Simulation summary

Calculations on MnPdAs [P$\bar{6}$2m] with r2SCAN yield an incompressibility of 119 GPa.
In experiments on K2IrF6 (P-3m1), the volume is 15.00 Å³/atom (diffraction). Calculations on potassium hexafluoroiridate(IV) [P$\bar{3}$m1] with r2SCAN yield a mean atomic volume of 14.7 A^3/atom.
With HSE06, we obtain for CsTl$_{2}$NbS$_{4}$ [I$\bar{4}$2m] a calculated minimum direct energy gap of 3.17 eV and a calculated band gap including spin-orbit coupling of 3.05 eV.
Calculations on potassium germanium chloride [P2$_{1}$/m] with r2SCAN+rVV10 yield a ΔH$_{f}$ of -1.54 eV/atom.
With HSEsol, we obtain for Ag$_{2}$ZnCl$_{4}$ [I$\bar{4}$2m] a magnetic moment of 0.00 μ_B/atom.
With r2SCAN+U, we obtain for RuVF8 [P-1] a ΔH$_{f}$ of -2.46 eV/atom.
With r2SCAN+rVV10 with independent particles and HSE06's gap, at 589 nm, we obtain for Li$_{2}$MgSnSe$_{4}$ [Pc] (gap: HSE06, wavelength: 589, thickness: 500) a real part of the refractive index at 589 nm (provided the direct gap exceeds the photon energy) of 2.39 and a Δn at 589 nm (for hν < direct E$_{g}$) of 0.020.
Calculations on Gd2OsB6 [Pmma] with PBE yield a mean atomic volume of 11.0 A^3/atom.